First-principles data

When dhcp Al [P63/mmc] (at 3 GPa) is calculated with PET-OMAD-S (machine-learned potential), the lowest zone-centre optic mode frequency (negative when imaginary) is 97.15 cm-1.

When CoAuCu [P3m1] (at 5 GPa) is calculated with PBE, the atomic volume is 14 Å³/atom.

We ran PBE on TiMo₂C₃ [P6̄m2, #187] and found that its atomic volume is 10 Å³/atom.

When body-centered cubic K is calculated with optB88-vdW, the density of electronic states g(E) within roughly 0.2 eV on either side of the Fermi level is 0.670 states/eV per atom, the average Fermi velocity is 8.716 10⁵ m/s, the shear modulus (VRH average) is 2.57 GPa, the modulus of elasticity (Hill average) is 6.86 GPa, the elastic modulus C11 is 8.88 GPa and the elastic modulus C12 is 5.79 GPa. As measured, it has a shear modulus of 1.3 GPa (bcc), a Young's modulus of 3.5 GPa, a C11 of 3.7 GPa (300 K) and a C12 of 3.14 GPa (cubic, single crystal, 295 K).

When B2 NbRu is calculated with LDA, the density of electronic states g(E) within roughly 0.2 eV on either side of the Fermi level is 1.488 states/eV per atom and the average Fermi velocity is 3.398 10⁵ m/s.

When an atomically thin sheet of PbO (in-plane uniaxial ε = +2.4%, ⊥ shortest lattice translation) is calculated with r2SCAN, the a is 4.694 Å, the b is 5.790 Å, the mean nearest-neighbour distance is 2.224 Å, the vertical height h between the lowest and highest atoms is 2.708 Å, the minimum first-shell distance around Pb is 2.224 Å and the longest center-to-vertex distance in the Pb coordination polyhedron is 2.466 Å.

When GeSn₃O₄ [P4mm, #99] is calculated with PBE0, the theoretical bandgap energy is 1.4 eV.

When PbSi₅C₄Ge₂ [R3, #146] is calculated with MACE-MPA-0 (machine-learned potential) (remark: without LO-TO splitting), the highest Γ-point phonon frequency is 572 cm-1.

When Ag₆S₂HCl [C2, #5] is calculated with PET-OMat-S (machine-learned potential), the ΔH_f is -0.1 eV/atom.

When SnSb₇ [R3m, #160] is calculated with MACE-MPA-0 (machine-learned potential), the incompressibility is 33 GPa.

We ran MACE-MPA-0+D3(BJ) (machine-learned potential) on Ga₂TeSe [R3m, #160] ((0001) in-plane biaxial strain of -1%) (remark: without LO-TO splitting) and found that its highest Γ-point phonon frequency is 269 cm-1.

We ran PBEsol on pyrite-type CdS2 [Pa-3] and found that its atomic volume is 20 Å³/atom.

When SrAl₂HfO₆ [Imm2, #44] is calculated with PBEsol, the ΔH_f is -3.2 eV/atom.

We ran RPBE on TiCu [P6̄m2, #187] (pressure: 7.5 GPa) and found that its atomic volume is 14 Å³/atom. As measured, TiCu (P4/mmm) at ambient pressure has a volume of 14.08 Å³/atom (diffraction).

We ran PBE on ScGaN₂ [P4/mmm, #123] (pressure: 6 GPa) (remark: without LO-TO splitting) and found that its highest Γ-point phonon frequency is 558 cm-1.

When SnReS₄ [P3m1, #156] (pressure: 1.5 GPa) is calculated with rev-vdW-DF2, the atomic volume is 20 Å³/atom.